First-principles data

## CoAg [Fdd2, orthorhombic]
PBEsol results
remark: doubtful: it includes the strain energy of another functional's geometry
relative energy vs. P-6m2 ordering: -27.61 meV/atom

## CdCoF4 [Cmmm, orthorhombic], sheared by +1.5% between the [001] and [100] axes
PBEsol+U results
largest single-site spin moment (m_max): 2.836 μB

## Pr4CoGa12 [Im-3m, cubic]
PBE results
a: 8.809 Å

## LuSc5Ta2O14 [C2, monoclinic], (001) biaxial strain, ε = +2.4%
PET-MAD-S 1.6+D3(BJ) (machine-learned potential) results
E_strain: 11.07 meV/atom
mean in-plane stress σ∥ (positive = tensile): 6.149 GPa

## BaCuGaP2 [I-4m2]
r2SCAN+D3(BJ) results
remark: doubtful
density of states within about 0.2 eV of the Fermi energy: 0.070 states/eV per atom

## ordered Zr0.5Ti0.5O2 [Pmmm, orthorhombic], uniaxial [001] strain of +2%, laterally clamped
PBE results
calculated minimum direct energy gap: 1.830 eV
lab value: unstrained Zr0.5Ti0.5O2 (alloy, Pbcn): band gap 3.65 eV (diffuse reflectance at room temperature)

## WZrS4 [P-6m2, hexagonal], (0001) biaxial strain, ε = +1.5%
GFN1-xTB (tight binding) results
remark: doubtful: it relaxed to a cell whose proportions differ from the given one's by over 8%
density of states within about 0.2 eV of the Fermi energy: 0.199 states/eV per atom
E_strain: 5.003 meV/atom
mean in-plane stress σ∥ (positive = tensile): 2.753 GPa

## NbWV2Ge8 [Pmmm]
PBEsol results
mean atomic volume: 14.9 Å³ per atom

## ordered W0.25Mo0.75S0.25Se1.75, 2D slab, ε_biax = +2% in plane
PBE results
remark: doubtful
E_vac − E_VBM: 5.48 eV

## MgCdPb2O4 [P4mm]
HSE06 results
calculated minimum direct energy gap: 2.663 eV

## wurtzite CdSe [P63mc]
LDA results
a: 4.241 Å
c-axis length: 6.932 Å
ρ: 5.888 g/cm3
mean distance to the closest neighbouring atom: 2.597 Å
smallest first-neighbour distance of cadmium: 2.597 Å
maximum first-shell bond length around cadmium: 2.601 Å
lab value: a = 6.05 Å, density 5.66 g/cm³

## HfSnO4 [P-4m2, tetragonal]
r²SCAN results
calculated band gap Eg: 2.57 eV

## Ti2VTa2C5 [R-3m, rhombohedral], (0001) biaxial strain, ε = -0.75%
r²SCAN results
mean atomic volume: 10.2 Å³ per atom

## TaMoS2Se2, 2D slab, ε_biax = +2% in plane
PBEsol results
work function Φ: 5.69 eV

## PbFe2OS2 [Pmmn, orthorhombic]
SCAN results
net magnetic moment μ: 1.31 Bohr magnetons per atom

## SnPtS4 [P-3m1, trigonal]
PBE+D3(BJ) results
electron effective mass m*: 0.41 m_0